r2SCAN+D4 predicts that actinium triiodide (space group Cmcm, orthorhombic) has a mean atomic volume of 41.6 Å^3/atom. r2SCAN meta-GGA gives SiB₂O₅ (space group C2, monoclinic) a mean atomic volume of 14.2 Å^3/atom. r2SCAN meta-GGA gives Ba₂YbRuO₆ (space group Fm3̄m, cubic) a mean atomic volume of 14.3 Å^3/atom. r2SCAN+rVV10 gives SrHf₂O₄F₂ (space group C2/c, monoclinic) a mean atomic volume of 12.6 Å^3/atom. r2SCAN meta-GGA gives CsAgBi₂O₄ (space group C2/m, monoclinic) a mean atomic volume of 22.8 Å^3/atom. r2SCAN meta-GGA gives Sr₂Ta₃O₉ (space group P4/mbm, tetragonal) a mean atomic volume of 13.5 Å^3/atom. r2SCAN+rVV10 predicts that BaSi₃P₂S₄ (space group C2/c, monoclinic) has a mean atomic volume of 22.7 Å^3/atom. r2SCAN meta-GGA predicts that KCo2AsTe (space group I4mm) has a mean atomic volume of 21.9 Å^3/atom. PBE0 gives KLu(CO₃)₂ (space group C2/c, monoclinic) a mean atomic volume of 12.8 Å^3/atom. HSE06 hybrid DFT predicts that NiFeVO₄ (space group Imma, orthorhombic) has a mean atomic volume of 10.3 Å^3/atom. r2SCAN meta-GGA predicts that TlYS2 (space group P63/mmc) has a mean atomic volume of 26.5 Å^3/atom. r2SCAN meta-GGA gives Na5Li (space group P-62m) a mean atomic volume of 35.0 Å^3/atom. In experiments on TaSe2 (P63/mmc), the volume is 21.67 Å³/atom (diffraction). rev-vdW-DF2 predicts that 1T-TaSe2 (space group P-3m1) has a mean atomic volume of 21.8 Å^3/atom. r2SCAN meta-GGA predicts that TiNb4 (space group I4/m) has a mean atomic volume of 17.8 Å^3/atom. r2SCAN meta-GGA predicts that CaLuAgTe₃ (space group R3m, rhombohedral) has a mean atomic volume of 31.5 Å^3/atom. r2SCAN+rVV10 predicts that RbAg (space group Pm3̄m, cubic) has a mean atomic volume of 36.2 Å^3/atom. r2SCAN+U predicts that MnAl₂O(BO₃)₂ (space group R3̄, rhombohedral) has a mean atomic volume of 12.2 Å^3/atom. r2SCAN meta-GGA gives Th₃Ru₂PtAl₃ (space group P6̄2m, hexagonal) a mean atomic volume of 20.5 Å^3/atom. r2SCAN+rVV10 gives Cs5I4Br (space group I4/m) a mean atomic volume of 54.6 Å^3/atom. DFT (PBE) gives Lu4Os3Ga5 (space group Amm2) a mean atomic volume of 17.9 Å^3/atom. r2SCAN+U gives Cs2FeO(AsO4) (space group Ama2) a mean atomic volume of 20.8 Å^3/atom. r2SCAN meta-GGA gives Rb₃CrSe₄ (space group Fmm2, orthorhombic) a mean atomic volume of 34.7 Å^3/atom. r2SCAN+U+rVV10 gives chromium dibromide (space group Pnnm, orthorhombic) a mean atomic volume of 26.8 Å^3/atom. r2SCAN+rVV10 gives BaSr₂Br₆ (space group P3̄1m, trigonal) a mean atomic volume of 39.3 Å^3/atom.